First-principles data

Task: estimate the r2SCAN result for LiYSi (space group No. 187).
Answer: largest site-resolved magnetic moment 0.16 Bohr magnetons, saturation magnetic polarisation Js 0.09 T, magnitude of the spin polarization at the Fermi level 41 % and lowest energy among non-FM spin configurations, referenced to FM 48 meV per magnetic atom

Q: What does r2SCAN give for NbRu (space group No. 123) (remark: the magnetic order is undecided)?
A: The largest site-resolved magnetic moment is 0.36 Bohr magnetons, the saturation magnetic polarisation Js is 0.15 T, the magnitude of the spin polarization at the Fermi level is 35 % and the lowest energy among non-FM spin configurations, referenced to FM is 6 meV per magnetic atom.

Q: What does PBE give for half-Heusler TiPdSb?
A: The largest site-resolved magnetic moment is 0.67 Bohr magnetons, the saturation magnetic polarisation Js is 0.16 T, the magnitude of the spin polarization at the Fermi level is 80 % and the lowest energy among non-FM spin configurations, referenced to FM is 15 meV per magnetic atom.

Task: estimate the r2SCAN result for Ti₃ZnO (space group No. 221).
Answer: largest site-resolved magnetic moment 0.38 Bohr magnetons, saturation magnetic polarisation Js 0.00 T, magnitude of the spin polarization at the Fermi level 0.0 % and lowest energy among non-FM spin configurations, referenced to FM -8.9 meV per magnetic atom

Q: What does r2SCAN give for Pa₃Mo (space group No. 225) (remark: the magnetic order is undecided)?
A: The largest site-resolved magnetic moment is 0.24 Bohr magnetons, the saturation magnetic polarisation Js is 0.14 T, the magnitude of the spin polarization at the Fermi level is 16 % and the lowest energy among non-FM spin configurations, referenced to FM is 1 meV per magnetic atom.

Task: estimate the r2SCAN result for Sr₆Ni₂ZnGe (space group No. 25).
Answer: largest site-resolved magnetic moment 0.04 Bohr magnetons, saturation magnetic polarisation Js 0.01 T and magnitude of the spin polarization at the Fermi level 1 %

Q: What does r2SCAN give for RbCr₃As₃ (space group No. 11)?
A: The largest site-resolved magnetic moment is 2.63 Bohr magnetons, the saturation magnetic polarisation Js is 0.17 T, the magnitude of the spin polarization at the Fermi level is 69 % and the lowest energy among non-FM spin configurations, referenced to FM is -144 meV per magnetic atom.

Q: What does r²SCAN+rVV10 give for Ca₂GaH₂ (space group No. 139) (remark: the magnetic order is undecided)?
A: The largest site-resolved magnetic moment is 0.33 Bohr magnetons, the saturation magnetic polarisation Js is 0.13 T, the magnitude of the spin polarization at the Fermi level is 35 % and the lowest energy among non-FM spin configurations, referenced to FM is 0.0 meV per magnetic atom.

As measured, CsCrI3 (β, Pbcn) has an ordered moment of 3.16 μB (for Cr, 1.2 K, neutron diffraction).
Q: What does r²SCAN+rVV10 give for CsCrI3 (space group C2/c)?
A: The largest site-resolved magnetic moment is 3.67 Bohr magnetons, the saturation magnetic polarisation Js is 0.00 T and the lowest energy among non-FM spin configurations, referenced to FM is -9 meV per magnetic atom.

Task: estimate the r2SCAN result for V₂Os (space group No. 164).
Answer: largest site-resolved magnetic moment 0.46 Bohr magnetons, saturation magnetic polarisation Js 0.02 T, magnitude of the spin polarization at the Fermi level 29 % and lowest energy among non-FM spin configurations, referenced to FM 2 meV per magnetic atom

When CuCrS2 (R3m) is measured, the ordered moment is 2.37 μB (for Cr, by neutron diffraction).
Task: estimate the r²SCAN+rVV10 result for CuCrS2 (space group R3m).
Answer: largest site-resolved magnetic moment 2.73 Bohr magnetons, saturation magnetic polarisation Js 0.00 T and lowest energy among non-FM spin configurations, referenced to FM -4 meV per magnetic atom

Q: What does r2SCAN give for TiPd₃Cd₂H (space group No. 123)?
A: The largest site-resolved magnetic moment is 0.61 Bohr magnetons, the saturation magnetic polarisation Js is 0.13 T, the magnitude of the spin polarization at the Fermi level is 13 % and the lowest energy among non-FM spin configurations, referenced to FM is 6 meV per magnetic atom.

Q: What does r²SCAN+rVV10 give for MoTcTe₂ (space group No. 174) (remark: the magnetic order is undecided)?
A: The largest site-resolved magnetic moment is 0.26 Bohr magnetons, the saturation magnetic polarisation Js is 0.00 T, the magnitude of the spin polarization at the Fermi level is 0.0 % and the lowest energy among non-FM spin configurations, referenced to FM is -1 meV per magnetic atom.

Task: estimate the r2SCAN result for NaNiH3 (space group Pm-3m).
Answer: largest site-resolved magnetic moment 0.84 Bohr magnetons, saturation magnetic polarisation Js 0.00 T and lowest energy among non-FM spin configurations, referenced to FM -53 meV per magnetic atom

Q: What does r2SCAN give for GdCoOsH6 (space group R3m)?
A: The largest site-resolved magnetic moment is 6.92 Bohr magnetons, the saturation magnetic polarisation Js is 0.00 T and the lowest energy among non-FM spin configurations, referenced to FM is -3.7 meV per magnetic atom.

Q: What does r2SCAN give for ScTiH₃ (space group No. 129) (remark: the magnetic order is undecided)?
A: The largest site-resolved magnetic moment is 0.20 Bohr magnetons, the saturation magnetic polarisation Js is 0.00 T, the magnitude of the spin polarization at the Fermi level is 0.0 % and the lowest energy among non-FM spin configurations, referenced to FM is -1 meV per magnetic atom.

Q: What does r2SCAN give for NiPS (space group No. 198) (remark: the magnetic order is undecided)?
A: The largest site-resolved magnetic moment is 0.45 Bohr magnetons, the saturation magnetic polarisation Js is 0.15 T, the magnitude of the spin polarization at the Fermi level is 45 % and the lowest energy among non-FM spin configurations, referenced to FM is 1 meV per magnetic atom.

Task: estimate the r²SCAN+rVV10 result for TaNbTe₄ (space group No. 10) (remark: the magnetic order is undecided).
Answer: largest site-resolved magnetic moment 0.22 Bohr magnetons, saturation magnetic polarisation Js 0.03 T, magnitude of the spin polarization at the Fermi level 2 % and lowest energy among non-FM spin configurations, referenced to FM 2 meV per magnetic atom

Task: estimate the r2SCAN result for FeRuAl₂ (space group No. 139).
Answer: largest site-resolved magnetic moment 1.84 Bohr magnetons, saturation magnetic polarisation Js 0.00 T, magnitude of the spin polarization at the Fermi level 0.0 % and lowest energy among non-FM spin configurations, referenced to FM -50.5 meV per magnetic atom

As measured, MnTiO3 (R-3) has an ordered moment of 4.55 μB (I, for Mn, neutron diffraction).
Task: estimate the r²SCAN+U result for manganese(II) titanate-I.
Answer: largest site-resolved magnetic moment 4.15 Bohr magnetons, saturation magnetic polarisation Js 0.00 T and lowest energy among non-FM spin configurations, referenced to FM -28.5 meV per magnetic atom

Q: What does r2SCAN give for CoCr2N3 (space group P3m1)?
A: The largest site-resolved magnetic moment is 2.08 Bohr magnetons, the saturation magnetic polarisation Js is 0.00 T, the magnitude of the spin polarization at the Fermi level is 0.0 % and the lowest energy among non-FM spin configurations, referenced to FM is -149 meV per magnetic atom.

Task: estimate the r2SCAN result for Sr5Ni2Se3 (space group Cmmm).
Answer: largest site-resolved magnetic moment 0.68 Bohr magnetons, saturation magnetic polarisation Js 0.00 T and lowest energy among non-FM spin configurations, referenced to FM -18 meV per magnetic atom

Task: estimate the r2SCAN result for Ti₂Mo (space group No. 191).
Answer: largest site-resolved magnetic moment 0.49 Bohr magnetons, saturation magnetic polarisation Js 0.00 T, magnitude of the spin polarization at the Fermi level 0.0 % and lowest energy among non-FM spin configurations, referenced to FM -24.8 meV per magnetic atom

Q: What does r²SCAN+rVV10 give for CrTeI (space group No. 109)?
A: The largest site-resolved magnetic moment is 3.21 Bohr magnetons and the saturation magnetic polarisation Js is 0.40 T.

Q: What does r²SCAN+rVV10 give for TlCrSn₂Se₆ (space group No. 162)?
A: The largest site-resolved magnetic moment is 2.87 Bohr magnetons, the saturation magnetic polarisation Js is 0.00 T and the lowest energy among non-FM spin configurations, referenced to FM is -31 meV per magnetic atom.

Task: estimate the r²SCAN+rVV10 result for CuFe2GaTe4 (space group I-42m).
Answer: largest site-resolved magnetic moment 3.23 Bohr magnetons, saturation magnetic polarisation Js 0.00 T and lowest energy among non-FM spin configurations, referenced to FM -186 meV per magnetic atom

Task: estimate the r2SCAN result for LiNiF4 (space group Cmmm).
Answer: largest site-resolved magnetic moment 0.87 Bohr magnetons, saturation magnetic polarisation Js 0.00 T and lowest energy among non-FM spin configurations, referenced to FM -10 meV per magnetic atom

Q: What does r2SCAN give for YCoH₄ (space group No. 63)?
A: The largest site-resolved magnetic moment is 1.22 Bohr magnetons, the saturation magnetic polarisation Js is 0.00 T and the lowest energy among non-FM spin configurations, referenced to FM is -169 meV per magnetic atom.

Q: What does PBEsol give for Ba₃TiAu₄ (space group No. 217)?
A: The largest site-resolved magnetic moment is 0.90 Bohr magnetons, the saturation magnetic polarisation Js is 0.00 T, the magnitude of the spin polarization at the Fermi level is 0.0 % and the lowest energy among non-FM spin configurations, referenced to FM is -4 meV per magnetic atom.

Task: estimate the r²SCAN+rVV10 result for MnCd₂P₂ (space group No. 12).
Answer: largest site-resolved magnetic moment 4.34 Bohr magnetons, saturation magnetic polarisation Js 0.00 T and lowest energy among non-FM spin configurations, referenced to FM -18 meV per magnetic atom

Q: What does r2SCAN give for Rh2TlPb (space group Fm-3m) (remark: the magnetic order is undecided)?
A: The largest site-resolved magnetic moment is 0.27 Bohr magnetons, the saturation magnetic polarisation Js is 0.09 T, the magnitude of the spin polarization at the Fermi level is 29 % and the lowest energy among non-FM spin configurations, referenced to FM is 2.5 meV per magnetic atom.

Task: estimate the r2SCAN result for Sr₂TaTcO₆ (space group No. 225).
Answer: largest site-resolved magnetic moment 1.23 Bohr magnetons, saturation magnetic polarisation Js 0.18 T, magnitude of the spin polarization at the Fermi level 100 % and lowest energy among non-FM spin configurations, referenced to FM 119 meV per magnetic atom